According to DFT-r2SCAN, rhombohedral Mn7SnO12 (R-3, #148) has a largest local magnetic moment (spin contribution) of 3.880 μ_B.
At the PBE+U level, orthorhombic LiScVO4 (Imma, #74) shows a largest local magnetic moment (spin contribution) of 0.980 μ_B.
At the DFT (LDA) level, cubic V4GaS8 (F-43m, #216) (ε_[001] = -1.2%, uniaxial) shows a largest local magnetic moment (spin contribution) of 1.154 μ_B. In experiments on V4GaS8 (R3m), the ordered moment is 0.3 μB (for V, the larger of two sites' moments, at 1.5 K, by neutron diffraction, on a powder).
At the DFT-r2SCAN level, monoclinic SnCr3O7 (P2_1/m, #11) shows a largest local magnetic moment (spin contribution) of 2.580 μ_B.
According to LDA+U, monoclinic RuBi2FeO6 (C2/m, #12) (remark: doubtful) has a largest local magnetic moment (spin contribution) of 4.074 μ_B.
At the DFT-PBEsol level, Li2MnO2 (P-3m1) (+1.5% uniaxial strain along [0001], other dimensions held) shows a largest local magnetic moment (spin contribution) of 4.421 μ_B, an E_strain of 0.822 meV atom⁻¹ and a stress along the uniaxial loading direction (positive for tension) of 2.530 GPa.
At the WC level, tetragonal MnSe (I-4m2, #119) (under biaxial strain of -3.6% in the (110) plane) shows a largest local magnetic moment (spin contribution) of 3.872 μ_B, an E_strain of 7.054 meV atom⁻¹ and an average in-plane stress (σxx + σyy)/2 (tensile > 0) of -1.251 GPa.
At the DFT-r2SCAN level, RhMn3O6 (P21/c) shows a largest local magnetic moment (spin contribution) of 3.990 μ_B.